DFT results

Crystal & Symmetry & Case & Method & Remark & Result & expt. \\
\hline
Al2 Ca3 O12 Si3 & Ia$\bar{3}$d, cubic & - & an optimally tuned hybrid (PBE-based) & - & calculated E$_g$,dir − E$_g$,fund (OT hybrid functional) 0.00 eV; tuned amount of Fock exchange in the short range 34.6 %; spread Ω of the Wannier function used in the optimal tuning 0.91 Å² & - \\
As2 Ca1 Mg2 & P$\bar{3}$m1, trigonal & - & G0W0 with spin-orbit coupling & - & calculated band gap 2.43 eV & - \\
Cd4GeS6 & Cc & - & r2SCAN+rVV10 & - & density 4.64 g/cc; ΔE vs. competing phases -11 meV/atom; cohesive energy (E$_{coh}$) 3.23 eV atom⁻¹ & density = 4.67 g/cm³ (monoclinic, calculated from X-ray cell) \\
Pb2 Rb2 Te3(111) slab & Pnma, orthorhombic & - & r2SCAN+rVV10 & - & surface formation energy 0.31 J m-2 & - \\
Gd1 Ni1 Si2 & Cmcm, orthorhombic & - & DFT-r2SCAN & - & density 6.90 g/cc; ΔE vs. competing phases -33 meV/atom; cohesive energy (E$_{coh}$) 5.35 eV atom⁻¹; Fermi-level density of states 0.35 per eV per atom & - \\
Ca2 Gd1 O3(10$\bar{1}$3) slab & P$\bar{3}$m1, trigonal & - & DFT-r2SCAN & - & surface formation energy 0.86 J m-2 & - \\
Li2SrMg10 & Fmmm & (110) surface & DFT-r2SCAN & - & surface formation energy 0.70 J m-2 & - \\
Zr5CuIn3 & P-62m & no spin & DFT-r2SCAN & - & formation energy per atom -0.33 eV atom⁻¹ & - \\
high-temperature Ru$_2$Ge$_3$ & - & Si at an interstitial site & DFT-r2SCAN & - & partial atomic volume of a single added Si atom 9.6 Å³; difference in total cell magnetic moment (with minus without one interstitial Si atom) 0.00 μ_B & - \\
Be1 Ge1 P2(110) slab & I$\bar{4}$2d, tetragonal & against: GaP & r2SCAN+rVV10 & - & semilocal IP 5.57 eV; CBM depth below vacuum (semi-local functional) 4.47 eV & - \\
B1 Be1 Fe1 & Pnma, orthorhombic & - & DFT-r2SCAN & - & density 5.16 g/cc; ΔE vs. competing phases 146 meV/atom; cohesive energy (E$_{coh}$) 5.00 eV atom⁻¹; Fermi-level density of states 0.17 per eV per atom & - \\
ScFe6Ge6 & P6/mmm & - & DFT-r2SCAN & - & density 7.53 g/cc; ΔE vs. competing phases -13 meV/atom; cohesive energy (E$_{coh}$) 4.46 eV atom⁻¹; Fermi-level density of states 0.41 per eV per atom & - \\
N3 Na1 Si2 & Cmc2$_1$, orthorhombic & - & DFT-r2SCAN & - & formation energy per atom -1.22 eV atom⁻¹ & - \\
Ag1 Al27 As18 Cu8 Se18(001) slab & P$\bar{4}$m2, tetragonal & - & DFT-r2SCAN & may be polar & surface formation energy 0.93 J m-2 & - \\
antifluorite Rb$_2$S & - & - & r2SCAN+rVV10 & - & bulk modulus B$_0$ 19 GPa & - \\
Bi1 Cu3 S4 & Pmn2$_1$, orthorhombic & neutral Cu vacancy & DFT-r2SCAN & - & net moment change per monovacancy (ΔM$_{vac}$) 0.00 μ_B & - \\
chalcopyrite MgSiAs$_2$ & - & - & DFT-HSE06 & - & calculated E$_g$ (direct) 1.81 eV; calculated E$_g$^SOC 1.76 eV & band gap = 1.83 eV \\
CdAlSbS & P3m1 & - & DFT-r2SCAN & - & net spin moment 0.00 μB/atom & - \\
In1 Ir2 O6 & P2$_1$/m, monoclinic & - & DFT-r2SCAN & - & modulus of elasticity in shear 83 GPa; tensile modulus 219 GPa & - \\
Cr1 Li2 Na1 O4(101) slab & I$\bar{4}$2m, tetragonal & - & r2SCAN+U & - & H$_2$O adsorption energy at a metal or metalloid cation site -0.89 eV; NH$_3$ adsorption energy at a metal or metalloid cation site -0.75 eV; adsorption energy difference (H$_2$O minus NH$_3$) at a metal or metalloid cation site -0.14 eV & - \\
BaAc5Se8 & I-4 & - & r2SCAN+rVV10 & - & modulus of elasticity in shear 28 GPa; tensile modulus 73 GPa & - \\
K1 Sc1 Te3 Zn1 & Cmcm, orthorhombic & - & G0W0 with spin-orbit coupling & - & calculated band gap 2.01 eV & - \\
rutile HfO$_2$ & - & non-spin-polarized & DFT-r2SCAN & - & density 9.27 g/cc; cohesive energy (E$_{coh}$) 7.78 eV atom⁻¹ & HfO2 (phase not stated): density = 10.2 g/cm³, cohesive energy = 7.98 eV per atom (atomization enthalpy at 298 K, from measured heats, thermochemical cycle) \\
Ba1 Ge2 Mn2(103) slab & I4/mmm, tetragonal & - & DFT-r2SCAN & - & surface formation energy 0.78 J m-2 & - \\